{"compound": "MnPtNiGa", "space_group": "F-43m", "method": "DFT-PBEsol", "ΔHf [eV atom⁻¹]": -0.4}
{"compound": "SiO2", "space_group": "Cc", "system": "-0.75% biaxial strain in the (001) plane", "method": "HSE06+BSE", "exciton binding energy (lowest direct state) [eV]": 1.423, "refractive index at λ = 589 nm from the Bethe–Salpeter equation": 1.558, "measured": "unstrained SiO2 (tridymite, Cc): refractive index 1.47 (at 589 nm, average over directions); unstrained SiO2 (α-quartz, P3121): exciton binding energy 0.6 eV (single crystal, approximate, absorption edge minus first exciton peak)"}
{"compound": "Na2Hg2CaBi2", "space_group": "R-3m", "system": "+2% biaxial strain in the (0001) plane, other dimensions held", "method": "DFT-r2SCAN", "average nearest-neighbor distance [angstrom]": 3.241, "shortest Bi–neighbor distance in the first coordination shell [angstrom]": 3.154, "d_max from Bi to its first coordination shell [angstrom]": 3.684}
{"compound": "Zn2Hg2SeTe3", "space_group": "P3m1", "method": "Stillinger-Weber (force field)", "remark": "without LO-TO splitting", "maximum zone-center phonon frequency (no LO-TO splitting) [cm^-1]": 272}
{"compound": "YSc4BN6", "space_group": "P2/m", "method": "DFT-PBEsol", "ΔHf [eV atom⁻¹]": -1.3}
{"compound": "BaPtPb", "space_group": "P213", "method": "PET-MAD-S 1.6 (machine-learned potential)", "lowest zone-centre optic mode frequency (negative when imaginary) [cm^-1]": 29.37}
{"compound": "NaHSe", "space_group": "Cc", "method": "DFT-HSE06", "theoretical direct band gap [eV]": 3.692, "median energy of optical transitions [eV]": 7.894}
{"compound": "Co3Si", "space_group": "P63/mmc", "system": "-3% uniaxial strain along [1-100]", "method": "DFT-r2SCAN", "cell volume per atom [Å³ per atom]": 10}
{"compound": "Li5RhO4", "space_group": "C2/m", "method": "DFT-HSE06", "theoretical VBM–CBM gap [eV]": 1.7}
{"compound": "BaAg2InSe4", "space_group": "I-42m", "method": "r2SCAN+SOC", "ΔHf [eV atom⁻¹]": -0.9}
{"compound": "TaAsTe", "space_group": "P4/nmm", "method": "MACE-MPA-0 (machine-learned potential)", "ΔHf [eV atom⁻¹]": -0.2}
{"compound": "Br", "space_group": "Cmce", "system": "at 4 GPa", "method": "DFT (LDA)", "cell volume per atom [Å³ per atom]": 24, "measured": "Br (Cmce) at ambient pressure: volume 33.99 Å³/atom (250 K, diffraction)"}
{"compound": "Nb3Si2", "space_group": "P4/mbm", "system": "-3% biaxial strain in the (110) plane", "method": "PET-OMat-S (machine-learned potential)", "energy relative to the unstrained structure [meV/atom]": 31.04, "average in-plane normal stress (+ tensile, − compressive) [GPa]": -10.67}
{"compound": "ZrIrNiSn", "space_group": "R3m", "method": "PET-MAD-S 1.6 (machine-learned potential)", "cell volume per atom [Å³ per atom]": 17}
{"compound": "La4Ru4AlGa", "space_group": "C2", "system": "+2.4% biaxial strain in the (100) plane", "method": "DFT-PBEsol", "theoretical VBM–CBM gap [eV]": 0.0}
{"compound": "Ge3SeTe2", "space_group": "P-3m1", "method": "SOGGA", "cell volume per atom [Å³ per atom]": 24}
{"compound": "Sc2In3Ga2N7", "space_group": "I4mm", "system": "at 4 GPa", "method": "DFT-PBEsol", "N(E) within ~0.4 eV of EF [states/eV per atom]": 0.083}
{"compound": "Y3Hg4Al2", "space_group": "C2/m", "method": "HISS", "N(E) within ~0.2 eV of EF [states/eV per atom]": 0.394}
{"compound": "Sb3AsP12", "space_group": "R3m", "method": "DFT (LDA)", "N(E) within ~0.4 eV of EF [states/eV per atom]": 0.209}
{"compound": "VCr", "space_group": "Imma", "method": "BLYP", "remark": "doubtful: it includes the strain energy of another functional's geometry", "ΔHf [eV atom⁻¹]": 0.0}
{"compound": "Cs2BaO2", "space_group": "P-1", "method": "optB88-vdW", "remark": "doubtful: it includes the strain energy of another functional's geometry", "ΔHf [eV atom⁻¹]": -2.0}
{"compound": "Ga4Al3As7", "space_group": "R3", "system": "at 6 GPa", "method": "DFT-HSE06", "theoretical VBM–CBM gap [eV]": 2.0}
{"compound": "Ti2NbWC3", "space_group": "Cm", "method": "PET-OMat-S (machine-learned potential)", "bulk modulus [GPa]": 228}
{"compound": "Ti5Te4", "space_group": "I4/m", "system": "at 1.5 GPa", "method": "DFT (LDA)", "N(E) within ~0.2 eV of EF [states/eV per atom]": 0.690}